First-principles data

The (11-20) surface of Ba2Pd6SiAs [R-3m] (10.0 Å film) was studied in HSE06, where its calculated electronic band gap equals 0.0 eV.

Ca6PdAu5 [Cmmm] was studied in LDA, where its calculated electronic band gap equals 0.0 eV.

Within PBEsol+DMFT, the (110) surface of ScZrRuFe [F-43m] (4.5 Å film) is found to have a calculated electronic band gap of 0.0 eV.

In2SbP [P-4m2] was studied in PBEsol, where its calculated electronic band gap equals 0.0 eV.

ordered PbSe₀.₅Te₀.₅(010) [C2/m] (4.4-Å-thick slab) was studied in LDA, where its calculated electronic band gap equals 1.3 eV. Experiment gives bulk PbSe0.5Te0.5 (alloy, Fm-3m) a band gap of 0.3 eV (300 K, optical gap).

In₅SbTe₉ [P31m] was studied in HSE06+D3(BJ), where its calculated electronic band gap equals 0.0 eV.

Within r²SCAN, GaIr₂LaGe(100) [P4/nmm] (12.6-Å-thick slab) is found to have a calculated electronic band gap of 0.0 eV.

Within HSE06, TaLi₂O₃(010) [C2/m] (8.8-Å-thick slab) is found to have a calculated electronic band gap of 2.3 eV.